DFT results

crystal, space group, case, expt., theory, remark, result
AsGa6N2P3, P3m1, "under biaxial strain of +3% in the (0001) plane, other dimensions fixed", -, HISS, -, N(E) within ~0.4 eV of EF 0.023 states/eV per atom; ΔE vs. the undeformed cell 23.70 meV atom⁻¹; half-trace of the in-plane stress tensor (compression negative) 6.860 GPa
gallium orthotantalate (GaTaO4), C2/m, with the lattice vectors of InTaO4, -, PBEsol, -, calculated minimum direct energy gap 3.671 eV
Ge2Si2TaTi, Amm2, -, -, r2SCAN, -, atomic volume 15 Å³/atom
RhRuZnZr, Pmmm, -, -, PBEsol, -, lowest zone-centre optic mode frequency (negative when imaginary) 124.6 1/cm; electron-phonon interaction constant lambda 0.405; 300 K electron mean free path 8.083 nm
T-yttrium orthoniobate, -, -, "YNbO4 (M fergusonite (monoclinic), C2/c): highest zone-centre phonon = 815 cm⁻¹ (powder, Raman-active modes only, Raman spectroscopy)", r2SCAN, without LO-TO splitting, top zone-centre optical mode 801 1/cm
fluorite CdF2, Fm-3m, -2.25% uniaxial strain along [111], unstrained CdF2 (Fm-3m): volume = 13.03 Å³/atom (diffraction), PBEsol, -, atomic volume 13 Å³/atom
SnGeSe4, C2/m, -, -, optB88-vdW, -, atomic volume 26 Å³/atom
V4Cr, R-3m, +2.25% shear strain between [11-20] and [0001], -, PBEsol, -, lowest zone-centre optic mode frequency (negative when imaginary) 215.6 1/cm